{"compound": "hafnium nitride iodide (HfNI)", "space_group": "R-3m", "method": "r2SCAN+D4", "mass per unit volume [g/cm3]": 8.46, "energy above the convex hull of competing phases [meV atom⁻¹]": 53}
{"compound": "Cs2YbI2F2", "space_group": "I4/mmm", "system": "(001) surface, another termination", "method": "r2SCAN+rVV10", "remark": "perhaps lowered by a distortion", "surface formation energy [J m⁻²]": 0.42}
{"compound": "Sc3Pd", "space_group": "Pnma", "method": "DFT-r2SCAN", "average volume per atom [Å³/atom]": 21.8}
{"compound": "Ca(PF6)Cl", "space_group": "P-1", "method": "a calculation of Ce³⁺'s light (PBEsol ΔSCF and a learned potential's force constants)", "Ce³⁺ emission bandwidth at 300 K (each of the two bands) [meV]": 145}
{"compound": "sodium yttrium chloride (Na3YCl6)", "space_group": "R-3", "system": "element: Na, temperature: 600, vacancies: 2", "method": "PET-MAD corrected by r2SCAN+rVV10, by classical dynamics", "log10 Na self-diffusivity (or upper limit) in MD simulations with a DFT-corrected force field at T = 600 K and 2% Na-site vacancy concentration [cm²/s]": -6.64, "logarithm of the sodium ion conductivity (or its upper limit) at 600 K with 2% vacancies on the sodium sublattice [log₁₀ of S/cm]": -2.04}
{"compound": "AgCdCr2O8", "space_group": "C2/m", "method": "r2SCAN+U", "average volume per atom [Å³/atom]": 14.2}
{"compound": "Cs4Li3F7", "space_group": "P321", "method": "DFT-r2SCAN", "ion-clamped dielectric constant (r²SCAN)": 1.97}
{"compound": "beryllium orthosilicate (Be2SiO4)", "space_group": "I-42d", "system": "(110) surface", "method": "DFT-r2SCAN", "ionization potential [eV]": 8.90}